crystal & space group & system & theory & remark & result & observed \\
\hline
beta-tin & I4$_{1}$/amd & (100) in-plane biaxial strain of +2.4%, no out-of-plane cell relaxation & PBEsol & - & electron-phonon coupling parameter 0.993; electron mean free path at 300 K 6.923 nm & unstrained Sn (I41/amd): electron–phonon coupling constant = 0.72 (inversion of superconducting tunnelling spectra) \\
ZrTa3Si2 & Fmm2 & - & r2SCAN & - & electron-phonon coupling parameter 0.437; electron mean free path at 300 K 4.520 nm & - \\
MoRuV$_{6}$ & Amm2 & - & r2SCAN & - & electron-phonon coupling parameter 0.659; electron mean free path at 300 K 4.144 nm & - \\
V$_{4}$C$_{3}$ & C2/m & - & r2SCAN & - & electron-phonon coupling parameter 0.399; electron mean free path at 300 K 4.799 nm & - \\
Mo$_{4}$HfSc & F$\bar{4}$3m & - & r2SCAN & - & electron-phonon coupling parameter 0.389; electron mean free path at 300 K 6.226 nm & - \\
V$_{3}$TiCN$_{3}$ & Pm$\bar{3}$m & - & PBEsol & doubtful & electron-phonon coupling parameter 1.594; electron mean free path at 300 K 1.284 nm & - \\
delafossite CoPdO$_{2}$ & R$\bar{3}$m & +1.2% shear, axes [11$\bar{2}$0] and [0001] & PBEsol & - & electron-phonon coupling parameter 0.053; electron mean free path at 300 K 48.03 nm & - \\
Mg2AuAg & Fm-3m & - & PBEsol & - & electron-phonon coupling parameter 0.270; electron mean free path at 300 K 21.81 nm & - \\
AlNbZrC & P$\bar{3}$m1 & - & PBEsol & doubtful & electron-phonon coupling parameter 0.236 & - \\
IrRhAl2 & Fm-3m & - & PBEsol & - & electron-phonon coupling parameter 0.174; electron mean free path at 300 K 56.71 nm & - \\
CoGaGe & F-43m & - & r2SCAN & - & electron-phonon coupling parameter 0.849; electron mean free path at 300 K 3.704 nm & - \\
Cu$_{4}$InMg & F$\bar{4}$3m & - & r2SCAN & - & electron-phonon coupling parameter 0.361; electron mean free path at 300 K 10.99 nm & - \\